Sr6AsP2At3 in C2/m, no. 12, +2% [100] uniaxial strain by hybrid DFT (HSE06) -> theoretical band gap 2.19 eV
BiSbSe3 in C2/m, no. 12 by evGW@r²SCAN -> theoretical band gap 1.01 eV
ZrHf4Co in P4/mmm, no. 123, -2.4% [001] uniaxial strain by hybrid DFT (HSE06) -> theoretical band gap 0.00 eV
Mg4La2AuAg in Amm2, no. 38, (010) biaxial strain, ε = +1.2% by DFT (PBEsol) -> theoretical band gap 0.00 eV
SrAl2TiO6 in R32 by mBJ -> theoretical band gap 2.24 eV
YFeIn in C2/m, no. 12, at a pressure of 8 GPa by hybrid DFT (HSE06) (remark: doubtful: it relaxed to a cell whose proportions differ from the given one's by over 8%) -> theoretical band gap 0.00 eV
Sr2P2O5 in Immm by hybrid DFT (HSE06) -> theoretical band gap 0.51 eV
KNaTa2O6 in Amm2 by HSE06@PBE -> theoretical band gap 4.02 eV
CaYCo2Ga in Imm2, no. 44 by hybrid DFT (HSE06) -> theoretical band gap 0.00 eV
EuLi4P3 in P4/mmm, no. 123 by hybrid DFT (HSE06) -> theoretical band gap 0.00 eV
ordered Cd0.5Zn0.5O in Pmmm, no. 47, at a pressure of 8 GPa by HSE06+D3 -> theoretical band gap 1.37 eV
tetragonal BiFeO3, +1.2% [110] uniaxial strain by B3PW91 (remark: doubtful: the step to a band edge, which was taken from another method's bands, may not hold here) -> theoretical band gap 3.46 eV
CsUZrTe5 in Pmma by hybrid DFT (HSE06) -> theoretical band gap 0.00 eV
Sr2SnO4 in P21/c, +1.6% uniaxial strain along [010], other dimensions held by hybrid DFT (HSE06) -> theoretical band gap 4.00 eV; vs observed: unstrained Sr2SnO4 (Cmce): optical gap 4.6 eV (roughly, at an unstated temperature, by optical absorption)
CsSrBi in P4/nmm, no. 129, at a pressure of 2 GPa by hybrid DFT (HSE06) -> theoretical band gap 1.63 eV
Cd2HgS2Te in Imm2, no. 44 by HSEsol -> theoretical band gap 0.81 eV